compound; space group; system; method; remark; cell volume per atom [Å³/atom]; lab value
MoPd3; Pm-3m; -; PET-OMat-S (machine-learned potential); -; 15.3; -
SnSb3; R-3m; uniaxially strained by -1% along [11-20]; SevenNet-l3i5 (machine-learned potential); -; 31.6; -
In3Ga3N3PAs2; P1; -; PBEsol; -; 18.4; -
CdSnSTe; R3m; -; PET-OMat-S (machine-learned potential); -; 27.0; -
SnSi4Ge4C; Cm; +2.25% biaxial strain in the (100) plane; LDA; -; 19.8; -
Lu3Ru2Zn4; C2/m; -; PBEsol; -; 17.6; -
Zr4N4BrClI2; Aem2; -; rev-vdW-DF2; -; 23.1; -
HgZn4S3Se2; Imm2; -; LDA; -; 21.0; -
C2H2N2S2; Pbca; under an applied pressure of 1.5 GPa; rVV10; -; 12.9; C2H2N2S2 (Pbca) at ambient pressure: volume = 14.53 Å³/atom (296 K, diffraction)
Na2TcFCl5; I4mm; -; SevenNet-0 (machine-learned potential); doubtful: it relaxed to a cell whose proportions differ from the given one's by over 8%; 24.8; -
RhNi4; I4/mmm; -1% biaxial strain parallel to (001); PBEsol; -; 11.1; -
epsilon-Cu3Sn; Pmmn; uniaxially strained by -1.2% along [010]; PET-OMAD-S (machine-learned potential); -; 13.7; unstrained Cu3Sn (Pmmn): volume = 14.05 Å³/atom (diffraction)
Ag3TlGa2Se6; C2/m; -; PBEsol; -; 20.7; -
WTi2IrO8; Cmm2; under an applied pressure of 5 GPa; PBEsol; -; 10.5; -
UMn2Ge2; I4/mmm; +1.2% biaxial strain parallel to (001); r2SCAN; doubtful; 19.0; unstrained UMn2Ge2 (I4/mmm): volume = 17.12 Å³/atom (diffraction)
Ga4Al4As6BiSb; Pm; -; r2SCAN; -; 24.7; -